Simulation summary

Crystal	Space group	System	Functional	Remark	Result	measured
monoclinic VIrO₅	C2/c, No. 15	-	DFT-r2SCAN	-	lattice constant a 7.634 Å; lattice constant b 7.623 Å; lattice constant c 7.208 Å	-
SiC	P3m1	W substituting for Si (site 1 of 5), 1 in 20	mBJ	-	net spin moment of the cell 2 μB; largest spin moment on one atom 1.397 μB	-
4Ha-tantalum(IV) selenide	-	tin on the selenium site (site 1 of 4), sublattice concentration 1/32	r2SCAN+D3(BJ)	doubtful: the cells may differ in a second way, such as a distortion that only some of them made, so their differences needn't come from the stated change	substitution energy 2.09 eV	-
hexagonal CsSnSb	P6₃mc, No. 186	silicon on the antimony site, sublattice concentration 1/8	DFT-r2SCAN	doubtful: the moment doesn't fit the electron count, so bands are partly filled on this k-mesh	net spin moment of the cell 0.891 μB; largest spin moment on one atom 0.109 μB	-
trigonal ordered Hf₀.₇₅Zr₀.₂₅Se₀.₇₅Te₁.₂₅	P3m1, No. 156	iodine on the tellurium site (site 1 of 5), sublattice concentration 1/20	MS0	doubtful: it includes the strain energy of another functional's geometry	substitution energy -0.14 eV	-
NaCl-type tin monoarsenide	-	neutral tin monovacancy, 32 atoms/cell	DFT-r2SCAN	-	mean outward shift of the defect site's first shell of neighbours 0.081 Å; largest shift of a host atom 0.081 Å	-
Ba2LaRuO6	P-1	Ir substituting for Ru, 1 in 4	HISS	not the ground state	calculated gap between filled and empty levels 2.140 eV; net spin moment of the cell 11 μB; largest spin moment on one atom 2.010 μB	-
Ni3Ti-type ZrPd₃	-	-	PET-OMat-S (machine-learned potential)	-	volume 16.3 Å³ per atom	volume 15.74 Å³/atom (diffraction)